Simulation summary

In₃Ga₄P₆As [#160] (biaxially strained by +1% in the (0001) plane) was studied in DFT-PBEsol, where its volume equals 23.0 Å³/atom.
Within DFT-PBEsol, silver zinc fluoride (Ag₃Zn₂F₇) [#139] (pressure: 8 GPa) is found to have a volume of 12.2 Å³/atom.
AsInS2 [R3m] was studied in DFT (r2SCAN), where its electron effective mass equals 0.37 m_e.
Within optB88-vdW, Ag5Li3 [P4/mmm] is found to have a calculated band gap of 0.00 eV.
potassium iron oxide (KFeO₃) [#221] was studied in PET-OMat-S (machine-learned potential), where its shear modulus (Hill average) equals 59.25 GPa, its Young's modulus (Hill average) equals 145.6 GPa, its elastic constant C11 equals 186.8 GPa, its elastic constant C12 equals 40.58 GPa, its elastic constant C44 equals 51.48 GPa and its Poisson's ratio (Hill average) equals 0.228.
Within DFT (r2SCAN), Be2ZnCd2SSe4 [Cm] (P1 order with 50% unlike pairs) is found to have a formation energy of -0.81 eV/atom.
Within PBEsol+DMFT, Ni5CdP [P4/mmm] is found to have a largest lasting moment of a d shell in the paramagnet of 0.179 μB, a largest instantaneous moment of a d shell of 0.976 μB and a mass enhancement of the quasiparticles of 1.498.
NbMoW₂Ru₄Co₈ [#107] (pressure: 2.5 GPa) was studied in PBEsol+DMFT, where its largest lasting moment of a d shell in the paramagnet equals 0.209 μB, its largest instantaneous moment of a d shell equals 1.764 μB and its mass enhancement of the quasiparticles equals 1.375.
InAlPSb [Pmmm] was studied in WC, where its density of states within about 0.2 eV of the Fermi level equals 0.502 states/eV per atom.
Within GW (G0W0 from PBEsol), SrZnOTe [#186] is found to have a calculated band gap of 3.03 eV.
ZnPb₃S₃Se [#160] was studied in SevenNet-l3i5 (machine-learned potential), where its volume equals 25.9 Å³/atom.
Within mBEEF, D019 MoCo3 [P63/mmc] is found to have a magnetic moment of 0.42 μB/atom.
the Ca-Cd-Cu compound Ca₂Cd₃Cu₂ [#12] was studied in DFT-PBEsol, where its formation energy equals -0.22 eV/atom.
Mo₂RhS₂Se₄ [#156] was studied in r2SCAN+rVV10, where its volume equals 20.5 Å³/atom.
RuZn7 [Fm-3m] was studied in LDA (VWN), where its density of states within about 0.2 eV of the Fermi level equals 0.488 states/eV per atom.
lutetium indium chloride (LuInCl₆) [#12] was studied in HSE06+D3, where its volume equals 29.0 Å³/atom.
Within DFT (r2SCAN), the Ru-Ir-Ni-Al compound RuIrNi₃Al₅ [#2] (P-1 configuration, 33% heteroatomic pairs) is found to have a density of 7.436 g/cm³, a mean distance to the nearest neighbour of 2.431 Å, a lattice constant a of 6.067 Å, a lattice constant b of 6.558 Å and a lattice constant c of 7.959 Å.
Within DFT-PBEsol, palladium cadmium gallium arsenide (Pd₁₀CdGaAs₂) [#47] (biaxially strained by +1% in the (100) plane) is found to have a volume of 15.6 Å³/atom.
Within DFT (r2SCAN), lanthanum iron iridium silicide (LaFeIrSi₂) [#22] (ordered I-4m2 structure) is found to have a density of states within about 0.4 eV of the Fermi level of 0.496 states/eV per atom.
Within DFT (r2SCAN), FeNi5Al [P4/mmm] (remark: not the ground state; doubtful) is found to have a volume of 11.9 Å³/atom.
HfHgS2 [R-3m] was studied in PET-OMAD-S (machine-learned potential), where its volume equals 23.6 Å³/atom.
Within DFT (r2SCAN), tantalum niobium cobalt silicide (TaNb₃Co₂Si₄) [#8] is found to have a volume of 14.0 Å³/atom.
CSe₂ [#136] (pressure: 1 GPa) was studied in r2SCAN0, where its calculated smallest direct gap equals 3.709 eV.
Within DFT-PBEsol, Cd₄HgSTe₄ [#8] is found to have a volume of 32.2 Å³/atom.
tantalum carbide (Ta₅C₆) [#65] was studied in DFT (r2SCAN), where its formation energy equals -0.30 eV/atom.
PtAg3 [Pm-3m] (at 12 GPa) was studied in PET-OMat-S (machine-learned potential), where its volume equals 15.7 Å³/atom.
Within DFT (r2SCAN), the Ti-Ir compound TiIr [#123] is found to have a lattice constant a of 2.920 Å, a lattice constant c of 3.488 Å, a density of 13.41 g/cm³, a mean distance to the nearest neighbour of 2.703 Å, a shortest distance from Ir to its first shell of neighbours of 2.703 Å and a longest distance from Ir to its first shell of neighbours of 2.920 Å. As measured, TiIr (P4/mmm) has a = 2.948, c = 3.499 Å (diffraction).
the Ca-Pt-Ga compound CaPtGa₆ [#123] (biaxially strained by +0.5% in the (001) plane) was studied in DFT (r2SCAN), where its volume equals 18.9 Å³/atom.
Within TASK, C28H26Pb2 [P-1] (remark: doubtful) is found to have a hole mass (harmonic mean over directions) of 6.750 m_e.
Ga3Al5N8 [P1] (P1 order with 58% unlike pairs) was studied in SevenNet-0+D3(BJ) (machine-learned potential), where its energy relative to the Pm order with 50% unlike pairs equals -3.919 meV/atom.
Within DFT (LDA), Pd9AuSn2 [P-3m1] (remark: doubtful: it includes the strain energy of another functional's geometry) is found to have a formation energy of -0.33 eV/atom.
USSe [Pnma] was studied in hybrid DFT (HSE06) (remark: doubtful), where its calculated band gap equals 0.25 eV.